Simulation summary

According to DD-r2SCANH, ordered Mg₀.₄Zn₀.₆O (I-4m2) (-1% biaxial strain in the (001) plane) has a calculated energy band gap of 4.10 eV. Experiment gives Mg0.4Zn0.6O (alloy, wurtzite, P63mc) an optical gap of 4.35 eV (film, 298 K, direct-gap plot, excitonic edge, barrier layer, optical transmittance).
According to PET-OMAD-S (machine-learned potential), SrTaIr (P4/nmm) has a bulk modulus B of 65 GPa.
At the DD-RSH-CAM level, Ba₂BiNbO₆ (C2/m) shows a calculated energy band gap of 3.72 eV. Experiment gives Ba2BiNbO6 (double perovskite, R-3) a band gap of 2.8 eV (film, 300 K, UV-vis-NIR absorption).
According to r²SCAN, chalcopyrite CdSiAs2 (I-42d) has a mean atomic volume of 23.9 Å3/atom.
At the HSE06 level, CoPt₈ (I4/mmm) (+0.75% biaxial strain in the (001) plane) shows a total magnetic moment per atom of 0.57 Bohr magnetons per atom.
According to r2SCAN+rVV10, Mg3BeC8 (Immm) has a density of 2.080 g cm⁻³, an average nearest-neighbor distance ⟨dNN⟩ of 1.522 Å, a lattice parameter a of 5.197 Å, a unit-cell parameter b of 5.593 Å, a lattice parameter c of 9.779 Å and a mean interatomic distance between magnesium and its 2 nearest neighbouring atoms of 2.111 Å.
At the PBEsol level, RhPdCu6 (P4/mmm) (remark: doubtful) shows a N(E) within ~0.2 eV of EF of 0.700 states/eV per atom.
According to PBEsol, VCoGe (P6₃/mmc) (-2.4% biaxial strain in the (0001) plane, other dimensions held) (remark: without LO-TO splitting) has a highest-frequency Γ mode without LO–TO splitting of 340 1/cm.
At the r²SCAN level, AuCu (P2₁3) shows a mean atomic volume of 14.9 Å3/atom. Experimentally, AuCu (P4/mmm) has a volume of 14.39 Å³/atom (diffraction).
At the HSE06 level, BaIrRhC₂ (I-4m2) (on the lattice of BaIrRhB2) shows a N(E) within ~0.2 eV of EF of 0.160 states/eV per atom.
At the PBEsol level, Co₂FeSi (Fm-3m) (+0.75% biaxial strain in the (001) plane) (remark: without LO-TO splitting) shows a highest-frequency Γ mode without LO–TO splitting of 327 1/cm.
According to PBEsol, BaSrAg₂Ga₂ (P-3m1) has a mean atomic volume of 26.3 Å3/atom.
According to rVV10, NiSe₆Br₂ (P-1) has a mean atomic volume of 26.6 Å3/atom.
According to PBEsol, In₂PdClBr₃ (Amm2) has a bulk modulus B of 15 GPa.
At the r²SCAN level, Ta₅VSn₆ (C2/m) shows an E_f of 0.02 eV atom⁻¹.
At the r2SCAN-L level, Hf₃Se₂ (I4/mmm) (+1.5% uniaxial strain along [110]) shows a N(E) within ~0.2 eV of EF of 0.316 states/eV per atom.
According to LDA, As₂TlO₄F (C2/m) (remark: doubtful: it includes the strain energy of another functional's geometry) has an E_f of -1.30 eV atom⁻¹.
At the PBEsol level, Ni2Sn3 (P-3m1) shows a N(E) within ~0.2 eV of EF of 0.528 states/eV per atom, a Voigt–Reuss–Hill shear modulus of 18.67 GPa, an isotropic Young's modulus in the Voigt–Reuss–Hill (VRH) scheme of 52.54 GPa, an elastic modulus C11 of 143.0 GPa, an elastic modulus C12 of 83.25 GPa and an elastic modulus C13 of 85.38 GPa.
According to MN15-L, Mg₂ZrN₂ (P-3m1) has a N(E) within ~0.2 eV of EF of 0.233 states/eV per atom.
According to MS-PBEl, TaWTi₂Si₄ (Pmm2) (remark: doubtful: it includes the strain energy of another functional's geometry) has an E_f of -0.28 eV atom⁻¹.
According to HSE12s, PbSnSeTe (Amm2) (+2% biaxial strain in the (010) plane, other dimensions held) has a calculated lowest direct band-gap energy E_dir of 0.851 eV.
According to MACE-MPA-0 (machine-learned potential), MgCd₂Te₃ (Cmc2₁) has a lowest q = 0 optical phonon frequency ν_opt (minus sign if imaginary) of 30.36 1/cm.
At the SevenNet-0 (machine-learned potential) level, ScAuF₄ (P4/mmm) shows an E_f of -2.56 eV atom⁻¹.
According to HSE06, ScZr3N (Pm-3m) has a mean atomic volume of 18.9 Å3/atom.
According to PET-OMAD-S (machine-learned potential), Ge₃C (C2/m) has a θD from elastic constants of 419.4 K.
According to HSE06, Nb₃B₄ (Immm) has a N(E) within ~0.2 eV of EF of 0.253 states/eV per atom.
According to LDA, Ga2AlBAs4 (P3m1) has a mean atomic volume of 20.0 Å3/atom.
At the PBEsol level, Hf₅SnSe₁₂ (F222) shows a θD from elastic constants of 198.1 K.
According to GAM, scheelite LuVO₄ has a mean high-frequency relative permittivity of 4.954, an orientationally averaged refractive index in the long-wavelength limit of 2.226 and a signed birefringence (nε − nω) of -0.120.
At the MACE-MPA-0 (machine-learned potential) level, Zr₂HfTi₃O₂ (Imm2) shows a Voigt–Reuss–Hill shear modulus of 58.43 GPa, an isotropic Young's modulus in the Voigt–Reuss–Hill (VRH) scheme of 153.8 GPa, a largest normal-mode wavenumber at the simulation cell's Brillouin-zone center of 428.9 1/cm, a mixing energy relative to ZrTi₂O and ZrHf₂O in the Cmmm structure of 8.705 meV atom⁻¹, a VRH Poisson's ratio of 0.316 and a vL (polycrystal) of 5.516 km/s.
At the LMBJ level, CsLaTi₂O₆ (C2/m) shows a calculated lowest direct band-gap energy E_dir of 4.438 eV.
According to PBEsol, ordered AlP₀.₄As₀.₆ (I-4m2) has a low-frequency dielectric constant of 11.1.